DFT results

With DFT (r2SCAN), we obtain for Cd₃MnSe₄ [P4̄2m] a calculated density of 5.269 g cm⁻³, an average nearest-neighbor distance of 2.586 angstrom, a length of lattice vector a of 6.066 angstrom, a unit cell dimension c of 6.065 angstrom and an average distance from the Cd site to its 4 nearest neighbors of 2.655 angstrom. With hybrid DFT (HSE06), we obtain for KORb [P4/nmm] a calculated density of 3.202 g cm⁻³, an average nearest-neighbor distance of 2.566 angstrom, a length of lattice vector a of 4.670 angstrom, a unit cell dimension c of 6.684 angstrom and an average distance from the Rb site to its 8 nearest neighbors of 3.061 angstrom. Calculations on Cu₂TaTi₃V₂ [Pmm2] with DFT (r2SCAN) yield a calculated density of 7.863 g cm⁻³, an average nearest-neighbor distance of 2.492 angstrom, a length of lattice vector a of 4.851 angstrom, a b of 4.871 angstrom, a unit cell dimension c of 4.947 angstrom and a mean Ti–neighbor distance (14 nearest neighbors) of 2.843 angstrom. With hybrid DFT (HSE06), we obtain for F₆MgSn [Fm3̄m] a calculated density of 3.466 g cm⁻³, an average nearest-neighbor distance of 1.969 angstrom, a length of lattice vector a of 7.897 angstrom and an average distance from the Sn site to its 6 nearest neighbors of 1.967 angstrom. With DFT (r2SCAN), we obtain for Sn₆Ta₅V [C2/m] a calculated density of 10.24 g cm⁻³, an average nearest-neighbor distance of 2.844 angstrom, a length of lattice vector a of 11.43 angstrom, a b of 9.549 angstrom, a unit cell dimension c of 5.723 angstrom and an angle between the a and c axes of the conventional cell of 120.0 °. Calculations on AlLaSi [I4₁md] with DFT (PBEsol) yield a calculated density of 4.834 g cm⁻³, an average nearest-neighbor distance of 2.702 angstrom, a length of lattice vector a of 4.270 angstrom, a unit cell dimension c of 14.61 angstrom and an average distance from the Si site to its 3 nearest neighbors of 2.451 angstrom. In the lab, it shows a = 4.308, c = 14.662 Å (body-centered tetragonal, LaPtGe-type, powder x-ray diffraction). Calculations on Co₂NiP₆Si₃ [C2] with DFT (r2SCAN) yield a calculated density of 3.736 g cm⁻³, an average nearest-neighbor distance of 2.180 angstrom, a length of lattice vector a of 11.80 angstrom, a b of 4.969 angstrom, a unit cell dimension c of 7.305 angstrom and an angle between the a and c axes of the conventional cell of 112.0 °. With DFT (r2SCAN), we obtain for Rh₇Sn [Fm3̄m] a calculated density of 12.13 g cm⁻³, an average nearest-neighbor distance of 2.728 angstrom, a length of lattice vector a of 7.717 angstrom and an average distance from the Rh site to its 12 nearest neighbors of 2.728 angstrom. Calculations on LaMnPb [P4/nmm] with DFT (PBEsol) (remark: not the ground state) yield a calculated density of 8.570 g cm⁻³, an average nearest-neighbor distance of 2.951 angstrom, a length of lattice vector a of 4.636 angstrom, a unit cell dimension c of 7.230 angstrom and an average distance from the Pb site to its 4 nearest neighbors of 2.814 angstrom. Calculations on In₃Pd₂PtZn₃Zr₃ [Imm2] with DFT (r2SCAN) yield a calculated density of 9.490 g cm⁻³, an average nearest-neighbor distance of 2.811 angstrom, a length of lattice vector a of 4.647 angstrom, a b of 13.95 angstrom, a unit cell dimension c of 6.596 angstrom and a mean Pt–neighbor distance (8 nearest neighbors) of 2.843 angstrom. With DFT (r2SCAN), we obtain for AlGaSb₂ [P2/m] a calculated density of 4.766 g cm⁻³, an average nearest-neighbor distance of 2.602 angstrom, a length of lattice vector a of 7.557 angstrom, a b of 4.371 angstrom, a unit cell dimension c of 7.604 angstrom and an angle between the a and c axes of the conventional cell of 109.3 °. Calculations on Cl₆FrPt [R3̄m] with DFT (PBEsol) yield a calculated density of 4.445 g cm⁻³, an average nearest-neighbor distance of 2.489 angstrom, a length of lattice vector a of 6.793 angstrom, a unit cell dimension c of 17.69 angstrom and a mean nearest-neighbor distance dNN(Cl) of 2.307 angstrom.